DFT results

We ran PET-OMat-S (machine-learned potential) on CrCo4Ga3 (space group P4/mmm) and found that its bulk modulus is 177 GPa.

When MnPd3Co3Pt (space group P4mm, no. 99) (with the lattice vectors of MnFe3Co3Pt) is calculated with optB88-vdW, the density of states within about 0.2 eV of the Fermi level is 1.137 states/eV per atom, the spin polarisation near the Fermi level is -17.81 % and the largest spin moment on one atom is 3.009 μB.

We ran r2SCAN on CdMgSe2 (space group P3m1, no. 156) (shear strain of +3.6% between the [11-20] and [1-100] directions) and found that its mean distance to the nearest neighbour is 2.597 Å, its shortest distance from Mg to its first shell of neighbours is 2.574 Å and its longest distance from Mg to its first shell of neighbours is 2.600 Å.

As measured, unstrained Sc2O3 (Ia-3) has a volume of 11.92 Å³/atom (diffraction). When Sc2O3 (space group Pbca, no. 61) (biaxially strained by +3.6% in the (100) plane) is calculated with r2SCAN, the volume is 12.0 Å³ per atom.

When InGaS3 (space group R3m) is calculated with BEEF-vdW, the volume is 22.5 Å³ per atom.

When Al3NbMo4 (space group P4/mmm, no. 123) is calculated with r2SCAN, the density of states within about 0.2 eV of the Fermi level is 0.600 states/eV per atom.

We ran PET-OMat-S (machine-learned potential) on Fe5GaAl2 (space group P4/mmm, no. 123) and found that its formation energy is -0.18 eV per atom.

We ran rev-vdW-DF2 on ZrS2O6 (space group P-3m1, no. 164) and found that its volume is 14.9 Å³ per atom.

When BaSrScNbO6 (space group R3) is calculated with revTPSS, the electron effective mass is 0.67 electron masses.

When Ag2ScGaS4 (space group I-42m, no. 121) is calculated with MACE-MPA-0 (machine-learned potential), the elastic constant C44 is 19.07 GPa, the Poisson's ratio (Hill average) is 0.391, the longitudinal speed of sound in a polycrystal is 4.198 km/s, the transverse speed of sound in a polycrystal is 1.773 km/s and the elastic Debye temperature is 208.7 K.

As measured, unstrained CuInS2 (chalcopyrite, I-42d) has a density of 4.75 g/cm³. As measured, unstrained CuInS2 (P-4m2) has a = 3.932, c = 5.498 Å (single crystal, single-crystal X-ray diffraction). We ran HSE06 on CuAu-ordered CuInS2 (uniaxial [110] strain of +0.5%) and found that its lattice constant a is 3.949 Å, its lattice constant c is 5.504 Å, its density is 4.692 g/cm³, its mean distance to the nearest neighbour is 2.374 Å, its shortest distance from S to its first shell of neighbours is 2.340 Å and its longest distance from S to its first shell of neighbours is 2.477 Å.

As measured, unstrained BiFeO3 (perovskite, R3c) has an ordered moment of 3.7 μB (for Fe, neutron diffraction). When BiFeO3 (space group P4mm) (+2.4% uniaxial strain along [110], other dimensions held) is calculated with B3PW91, the largest spin moment on one atom is 4.032 μB.

As measured, SiC (R3m) has a volume of 10.34 Å³/atom (diffraction). We ran PET-OMAD-S+D3(BJ) (machine-learned potential) on 87R-SiC (space group R3m, no. 160) and found that its volume is 10.2 Å³ per atom.

We ran mBEEF on BeHg2Te2Se (space group Cm, no. 8) (remark: doubtful: it includes the strain energy of another functional's geometry) and found that its formation energy is -0.23 eV per atom.

We ran HSE06 on Hf4AuGeC2 (space group P-6m2, no. 187) (biaxially strained by -1.5% in the (0001) plane) and found that its density of states within about 0.2 eV of the Fermi level is 0.393 states/eV per atom, its energy relative to the unstrained cell is 7.329 meV/atom and its mean in-plane stress, positive in tension is -4.900 GPa.

We ran r2SCAN+D3(BJ) on LuHI2 (space group P63/mmc) (+1.6% uniaxial strain along [11-20]) and found that its volume is 25.7 Å³ per atom.

When MgCdZnSe3 (space group P63mc, no. 186) is calculated with PBEsol, the bulk modulus is 54 GPa.

We ran PBEsol on LiPtSn (space group F-43m, no. 216) (remark: without LO-TO splitting) and found that its highest zone-center phonon is 329 cm⁻¹.

We ran rev-vdW-DF2 on Sr3Bi2S6 (space group R-3m) and found that its calculated smallest direct gap is 0.986 eV.

When AgCuZnSiTe4 (space group I-4, no. 82) is calculated with PET-MAD-S 1.6 (machine-learned potential), the bulk modulus is 50 GPa.

When HfCl4 (space group P2/c, no. 13) is calculated with HSE06@PBE, the calculated smallest direct gap is 5.437 eV.

When α-Mg2V2O7 is calculated with PET-OMAD-S (machine-learned potential) (remark: without LO-TO splitting), the highest zone-center phonon is 981 cm⁻¹.

Measurements on Kr (solid, Fm-3m) at ambient pressure find a band gap of 11.6 eV (single crystal). When Kr (space group Fm-3m, no. 225) (at p = 6 GPa) is calculated with r2SCAN+D3(BJ), the calculated band gap is 8.56 eV.

We ran HSE06+D3 on BaIn2O4 (space group R-3m, no. 166) (shear strain of +3.6% between the [1-100] and [11-20] directions) and found that its mean distance to the nearest neighbour is 2.109 Å, its shortest distance from Ba to its first shell of neighbours is 2.630 Å and its longest distance from Ba to its first shell of neighbours is 2.631 Å.

When α-PbO (space group P4/nmm, no. 129) (shear strain of +4.5% between the [100] and [001] directions) is calculated with SG4, the hole mass (harmonic mean over directions) is 2.516 m_e.

We ran BEEF-vdW on Zr4MnPd3 (space group P4/mmm, no. 123) and found that its calculated band gap is 0.00 eV.

When Sc2In2AlN5 (space group R3m, no. 160) (R3m ordering, 25% unlike pairs) is calculated with r2SCAN, the energy relative to the R-3m order with 0% unlike pairs is 10.94 meV/atom.

We ran LDA (VWN) on C11b Ti2Pd (shear strain of +0.75% between the [100] and [001] directions) and found that its calculated band gap is 0.00 eV.

We ran LDA on Ta4NbMo5 (space group P4/mmm, no. 123) (shear strain of +2.25% between the [100] and [001] directions) and found that its density of states within about 0.2 eV of the Fermi level is 0.652 states/eV per atom.

When PbBi2HfO6 (space group R3, no. 146) (with the lattice vectors of CaBi2HfO6) is calculated with r2SCAN, the mean distance to the nearest neighbour is 2.155 Å and the mean distance from the Pb site to its 6 nearest neighbours is 2.501 Å.

We ran EAM (force field) on Co3Pt2PdNi6 (space group Pmm2) (remark: without LO-TO splitting) and found that its highest zone-center phonon is 293 cm⁻¹.

When FeIr2Al3 (space group P4/mmm, no. 123) is calculated with HSE06 (remark: doubtful: the average over energy may be far from the value at the Fermi level itself, and can even change the other way), the density of states within about 0.2 eV of the Fermi level is 0.153 states/eV per atom.